{"compound": "monoclinic manganese metagermanate", "method": "r2SCAN+U", "formation energy of a surface O vacancy [eV]": 3.23}
{"compound": "B19 WIr", "method": "PBEsol", "shear modulus [GPa]": 203, "E-modulus [GPa]": 513}
{"compound": "ZnSiSb2", "space_group": "I-42d", "method": "r2SCAN+rVV10", "ρ [g/cc]": 5.16, "cohesive energy per atom [eV per atom]": 3.02}
{"compound": "orthorhombic MgPt₄Cu", "space_group": "Cmmm", "method": "r²SCAN", "enthalpy of formation [eV per atom]": -0.4}
{"compound": "triclinic Y₂₄Cu₇NiO₄₈", "space_group": "P1̄", "method": "r2SCAN+U", "average volume per atom [Å³ per atom]": 13}
{"compound": "cubic In₄GeSe₄", "space_group": "Pa3̄", "system": "Co interstitial defect (Coᵢ)", "method": "the study of a defect (r2SCAN, against HSE06's band edges)", "formation energy of the defect with the Fermi level at mid-gap, under growth conditions that favour it [eV]": 1.14, "interstitial E_f at EF = Eg/2 (elemental chemical potential) [eV]": 0.94}
{"compound": "orthorhombic Sn₄OF₆", "space_group": "P2₁2₁2₁", "method": "HSE06", "average volume per atom [Å³ per atom]": 21}
{"compound": "Gd7LuGa8O24", "space_group": "Cm", "method": "r²SCAN", "bulk modulus K [GPa]": 198}
{"compound": "α-bismuth selenide", "method": "optB86b-vdW", "ρ [g/cc]": 7.50, "energy relative to the most stable decomposition products [meV/atom]": -69, "observed": "density 7.5 g/cm³"}
{"compound": "Tl3HoSe3", "space_group": "P21/m", "method": "r2SCAN+rVV10", "remark": "4f moments left out", "magnetic moment per atom [μB/atom]": 0.0}
{"compound": "(011̄5)-oriented rhombohedral Li₂CuGa₂ surface", "space_group": "R3̄m", "method": "r²SCAN", "E_surf [J/m2]": 0.7}
{"compound": "tetragonal ZnBeSi₂N₄", "space_group": "I4̄", "method": "r²SCAN", "vertical energy gap from the conduction band edge to the next band up [eV]": 0.84, "smallest energy separation to the next band among states near the valence band maximum [eV]": 0.13, "hole effective mass in the lightest direction [m_0]": 1.54, "mh* along the heaviest direction [m_0]": 22.12, "magnitude of the exchange splitting of the valence band edge [eV]": 0.00, "vertical energy spacing from the valence band edge to the next band below [eV]": 0.20}
{"compound": "trigonal AgVTeO₆", "space_group": "P3̄1c", "method": "r²SCAN", "magnetic moment per atom [μB/atom]": 0.0}
{"compound": "NiCoV4O12", "space_group": "C2", "method": "r2SCAN+U", "calculated minimum direct energy gap [eV]": 2.44}
{"compound": "(0 0 1)-oriented orthorhombic Ba₂CoO₄ surface", "space_group": "Pnma", "method": "r²SCAN", "molecular H₂ adsorption energy (DFT, r2SCAN) [eV]": -0.09}
{"compound": "orthorhombic K₂NaGaP₂", "space_group": "Ibam", "method": "r²SCAN", "average volume per atom [Å³ per atom]": 25, "observed": "volume 25.56 Å³/atom (diffraction)"}